IrCuAl$_{6}$ [P4/mmm], neutral Al on the Ir site, 32 atoms per supercell by r²SCAN => average DOS within approximately ±0.4 eV of the Fermi level 0.350 states/eV per atom
EuHgPb(10$\bar{1}$0) [P6$_{3}$mc], d$_{slab}$ = 12.9 Å by HSEsol => spin polarization around the Fermi energy 40.89 %, maximum local spin moment 7.048 μ_B
Sn$_{2}$Si$_{6}$C$_{2}$Ge$_{5}$P [Cm], well-separated dopants by HSE (remark: doubtful: it includes the strain energy of another functional's geometry) => pair binding energy (negative = bound) 0.354 eV
Sc$_{4}$Sb$_{2}$PS [Cmmm] by r²SCAN => formation energy from the elements -1.43 eV per atom
Y5TeSe5 [C2/m] by DFT-LDA => calculated band gap 0.00 eV
ordered Mg$_{0.75}$Zn$_{0.25}$S [P$\bar{4}$3m], substitutional Cl on the S site, sublattice concentration 1/16 by r²SCAN => lattice constant a 5.631 angstrom, mean dopant–neighbour distance over the 4 closest atoms 2.656 angstrom, per-atom volume change ΔV/V$_{0}$ 1.981 %
HfTaSi, (001) film, about 7 Å thick (on the ordered crystal's own axes), with Zr for the outermost Hf by WC => calculated band gap 0.00 eV
SnAu$_{2}$SbBi$_{2}$ [Cm] by MACE-MPA-0 (machine-learned potential) => volume 28.1 Å³/atom
HfZrTaSe$_{6}$ [R3] by HSE06+D3(BJ) => average DOS within approximately ±0.2 eV of the Fermi level 0.316 states/eV per atom
Ca$_{2}$CoPt$_{3}$Si$_{4}$ [P$\bar{4}$m2], neutral Co on the Si site (site 2 of 3), 30 atoms per supercell by BEEF-vdW (remark: doubtful) => net magnetic moment of the simulation cell (spin only) 3.454 μ_B
Nb$_{3}$MoRu$_{2}$, (010)-oriented film, approximately 13 Å thick, {110} in cubic notation by BLYP => average DOS within approximately ±0.2 eV of the Fermi level 0.824 states/eV per atom
wurtzite HgSe by mBEEF => volume 29.6 Å³/atom [measured: HgSe (F-43m): volume = 28.07 Å³/atom (diffraction)]